Computed values

orthorhombic Ta30Ir7Cu3 [Pmmm, No. 47], compare: mixture | RPBE against the same mixture relaxed again | energy above the competing-phase mixture (RPBE) 37 meV/atom
monoclinic ordered AgTe0.5S1.5 [Cc, No. 9] | DD-r²SCANH with spin-orbit coupling | DD-r²SCANH direct–fundamental gap difference Eg,dir − Eg 0.00 eV
cubic Ba2HF3 [Pn-3m, No. 224] | HSE06 | calculated electronic band gap 4.4 eV
tetragonal V5Fe10Ga4Ge [I4/m, No. 87] | r²SCAN | density 8.00 g cm⁻³ | energy above the convex hull of competing phases 38 meV/atom | cohesion energy 4.43 eV/atom | total DOS at the Fermi energy 0.38 per eV per atom
trigonal Fe2AlSb [P3m1, No. 156] | r²SCAN+rVV10 (remark: the magnetic order is undecided) | max. atomic moment 2.69 μ_B | saturation magnetization 0.00 T | spin polarization ratio at the Fermi energy (absolute value) 0.00 % | FM stabilisation energy against the most favourable competing order -1 meV per magnetic atom
orthorhombic Cr3Ni3Pd [Cmmm, No. 65] | r²SCAN | net magnetization 0.1 μ_B/atom
tetragonal HfSiF8 [P-4, No. 81] | r²SCAN+rVV10 | average volume per atom 15 Å3/atom
Cr3OsO6F2 [Immm] | r²SCAN+rVV10 | bulk modulus B0 225 GPa
ZrNb3Mn8 [Cm] | r²SCAN | density 7.40 g cm⁻³ | energy above the convex hull of competing phases -4 meV/atom | cohesion energy 4.31 eV/atom | total DOS at the Fermi energy 0.77 per eV per atom
triclinic SrFeSi2O6 [P-1, No. 2] | r²SCAN+U | density 3.62 g cm⁻³ | energy above the convex hull of competing phases 29 meV/atom
tetragonal CoGa3 [P42/mnm, No. 136] | r²SCAN | formation enthalpy -0.2 eV/atom; vs measured: formation enthalpy -118 kJ/mol (give or take 0.023, by high-temperature direct synthesis calorimetry)
monoclinic CuSc2O3(TeO3) [P21/c, No. 14] | PET-OMat, harmonic, on a structure that the potential relaxed and DFT didn't | MLIP-predicted lowest ω_opt(Γ) (< 0 if imaginary) 46 cm-1 | ω_max(Γ) (MLIP, no LO-TO splitting) 693 cm-1 | minimum phonon frequency over cell-doubling q-points with a machine-learned interatomic potential (negative values denote imaginary frequencies) 31 cm-1 | largest imaginary phonon frequency from a machine-learning potential (given as negative, 0 if none) 0 cm-1 | MLIP maximum phonon frequency 732 cm-1 | first moment of the normalised phonon DOS from a machine-learned potential 323 cm-1
monoclinic In4As2S3 [Cc, No. 9] | r²SCAN+rVV10 | formation enthalpy -0.5 eV/atom
trigonal LuY5Cu6Ge6 [P31m, No. 157] | r²SCAN+rVV10 | shear modulus of elasticity 55 GPa | Young's modulus 138 GPa
orthorhombic Ni2Pd4In [Cmmm, No. 65] | PBEsol | shear modulus of elasticity 55 GPa | Young's modulus 149 GPa
InCr2BS6 [P21/m] | r²SCAN+rVV10 | calculated Eg (direct) 1.03 eV
cubic Zn4Ge5As6Te [F-43m, No. 216] | r²SCAN | bulk modulus B0 65 GPa
orthorhombic B2O3 [Fdd2, No. 43] | r²SCAN+rVV10 | average volume per atom 13 Å3/atom; vs measured: B2O3 (P3121): volume 9.05 Å³/atom (diffraction)
rhombohedral SrHgS2 [R-3m, No. 166] | r²SCAN+rVV10 | density 4.41 g cm⁻³ | energy above the convex hull of competing phases 97 meV/atom | cohesion energy 3.48 eV/atom
hexagonal Sr3ZrO5 [P-6m2, No. 187] | r²SCAN | average volume per atom 16 Å3/atom
tetragonal BaAg2Se2 [I41/amd, No. 141], (100) face | r²SCAN | VBM depth below vacuum 5.0 eV
orthorhombic LiHgBi [Pnma, No. 62] | a learned potential, on a structure that the potential relaxed and DFT didn't | volume after relaxation with a machine-learning interatomic potential instead of DFT 25.64 Å3/atom | E_f (MLIP energy and geometry, not DFT-relaxed) -0.256 eV/atom | MLIP energy above competing phases (MLIP-relaxed structure, no DFT relaxation) 53 meV/atom
trigonal Mn3Sc4In6Al11O36 [P321, No. 150] | HSE06 | calculated electronic band gap 2.8 eV
orthorhombic ZrMoN2 [Pnma, No. 62] | r²SCAN | formation enthalpy -1.3 eV/atom